| formula | space group | system | method | result | measured |
|---|---|---|---|---|---|
| Sn3SSe5 | P3m1 | using the Pt3SSe5 cell parameters | r2SCAN+D3(BJ) | density of states N(E) averaged over approximately E_F ± 0.2 eV 0.051 states/eV per atom | - |
| Ru2CoAl4 intermetallic | R-3m | - | HSE06 | density of states N(E) averaged over approximately E_F ± 0.2 eV 0.281 states/eV per atom | - |
| YSn | Cmcm | - | r2SCAN+D3(BJ)-ATM | density of states N(E) averaged over approximately E_F ± 0.2 eV 0.497 states/eV per atom; ⟨v_F⟩ 5.083 10⁵ m/s | - |
| Cu3Au-type Mn3Ge | - | - | HSE12s | density of states N(E) averaged over approximately E_F ± 0.2 eV 0.408 states/eV per atom; spin polarization near the Fermi level -45.88 %; highest spin magnetic moment among all atomic sites 4.582 μB | ordered moment 0.87 μB (powder, for Mn, saturation magnetisation per Mn) |
| IrGe2 (iridium germanide) | I4/mcm | - | rVV10 | density of states N(E) averaged over approximately E_F ± 0.2 eV 0.358 states/eV per atom | - |
| MoGeSi | C2/c | - | optB88-vdW | density of states N(E) averaged over approximately E_F ± 0.2 eV 0.130 states/eV per atom | - |
| Er2BiTe (erbium bismuth telluride) | R-3m | pressurized to 1.5 GPa | HSE06 | density of states N(E) averaged over approximately E_F ± 0.2 eV 0.390 states/eV per atom; spin polarization near the Fermi level -8.76 %; highest spin magnetic moment among all atomic sites 3.017 μB | - |
| half-Heusler MgPtSb | F-43m | -0.5% biaxial strain in the (110) plane | r2SCAN-L | density of states N(E) averaged over approximately E_F ± 0.2 eV 0.418 states/eV per atom; ⟨v_F⟩ 7.890 10⁵ m/s; energy difference ΔE with respect to the unstrained lattice 0.516 meV atom⁻¹; direction-averaged in-plane stress σ_ip (positive for tension) -0.739 GPa | - |